First-principles data

As1 Au2 Ga1 Se4 (I-4)
functional: r²SCAN
calculated bandgap energy: 0.52 eV

C$_{4}$H$_{8}$N$_{10}$O$_{8}$ (P-1), -0.8% biaxial strain in the (010) plane
functional: r2SCAN+D3(BJ)
unit-cell parameter a: 5.720 Å
lattice constant b: 7.317 Å
cell length c: 8.116 Å
density ρ: 1.914 g/cm³
mean nearest-neighbour (NN) spacing: 1.197 Å
shortest C–X distance (X in the first shell): 1.312 Å
experimental value: C4H8N10O8 (P-1): a = 5.769, b = 7.321, c = 8.406 Å (single crystal, 296 K, single-crystal X-ray diffraction, on the paper's own axes)

C1 Si4 Sn1 (Imm2), -3.6% biaxial strain in the (001) plane, other dimensions held
functional: r²SCAN
mean nearest-neighbour (NN) spacing: 2.159 Å
shortest Si–X distance (X in the first shell): 1.994 Å
longest Si–neighbour distance in the first coordination sphere: 2.491 Å

Au2 In4 Pb1 (I4mm)
functional: r²SCAN
volume: 24.0 Å³ per atom

Ba1 Cr1 S2 (P4/nmm), -1.5% biaxial strain in the (001) plane
functional: r2SCAN+SOC
net magnetic moment μ: 1.00 μB per atom

Ta$_{2}$O$_{5}$ (tantalum(V) oxide) (Pmmn), +1% uniaxial strain along [100]
functional: PET-OMat-S+D3(BJ) (machine-learned potential)
volume: 14.1 Å³ per atom
experimental value: unstrained Ta2O5 (Pmmm): volume = 12.73 Å³/atom (diffraction)

F6 Fe1 Ga1 Rb1 (P312)
functional: MACE-MPA-0 (machine-learned potential)
softest optical mode frequency at q = 0 (negative if unstable): 66.38 cm⁻¹

C$_{2}$H$_{8}$FN$_{4}$O$_{4}$P (Cc), at 1.5 GPa
functional: DSH
calculated bandgap energy: 9.20 eV

Hf1 Se10 W4 (P-3m1)
functional: r2SCAN+rVV10
volume: 21.5 Å³ per atom

Cd3 Mg1 S1 Se3 (P3m1), -4.5% biaxial strain in the (0001) plane
functional: r2SCANh
calculated bandgap energy: 1.90 eV

HfTiS3Se (Cm)
functional: r2SCAN+D3(BJ)
density ρ: 5.173 g/cm³
mean nearest-neighbour (NN) spacing: 2.474 Å
unit-cell parameter a: 13.26 Å
lattice constant b: 3.550 Å
cell length c: 6.145 Å
β (conventional cell): 116.9 deg

PdNi12Ag3 (P4/mmm)
functional: PBEsol
enthalpy of formation: 0.18 eV atom⁻¹

SrSnO$_{3}$ (strontium tin oxide) (Imma), +2% biaxial strain in the (100) plane, other dimensions held
functional: mBJ
conduction-band effective mass: 0.35 m_0

Nb3 Pd2 (I4/mmm)
functional: HSE03
DOS near E$_{F}$ (about ±0.2 eV): 0.659 states/eV per atom

Ga2 N1 Sc6 (Fm-3m)
functional: MACE-MPA-0 (machine-learned potential)
B$_{0}$: 78 GPa

Ag3 Se4 V1 (Imm2)
functional: PBEsol
enthalpy of formation: -0.20 eV atom⁻¹

Bi1 C2 Cl4 N3 (Cmcm)
functional: TASK
DOS near E$_{F}$ (about ±0.4 eV): 0.454 states/eV per atom

Co1 Fe3 Ni7 Pt1 (Pmmm), +0.5% biaxial strain in the (001) plane
functional: r²SCAN
calculated bandgap energy: 0.00 eV

AgF, sheet, +1% biaxial strain in its plane
functional: LDA
ΔE vs. the undeformed cell: 0.068 meV atom⁻¹
average in-plane stress (tensile positive): 0.408 N/m

Cu1 In2 S4 (I-4)
functional: optB86b-vdW
remark: doubtful: it includes the strain energy of another functional's geometry
enthalpy of formation: -0.50 eV atom⁻¹

Co1 Ni1 Si2 Zr2 (C2/m), +0.75% uniaxial strain along [100]
functional: PET-OMat-S (machine-learned potential)
volume: 15.0 Å³ per atom

Al1 Na1 Se4 Si1 (I-4)
functional: PBEsol
softest optical mode frequency at q = 0 (negative if unstable): 48.50 cm⁻¹

SrCaLu4O8 (Amm2)
functional: r²SCAN
hole effective mass (harmonic mean over directions): 1.426 m_0

Bi4 Cs1 K2 Rb1 Sr4 (I4mm)
functional: MN15-L
strong-absorption edge at α = 10 × 10⁴ cm⁻¹: 1.661 eV
reflectance (589 nm): 42.63 %
real refractive index (589 nm): 4.015
extinction coefficient k at 589 nm: 1.687
real refractive index (193 nm): 0.896
extinction coefficient k at 193 nm: 0.872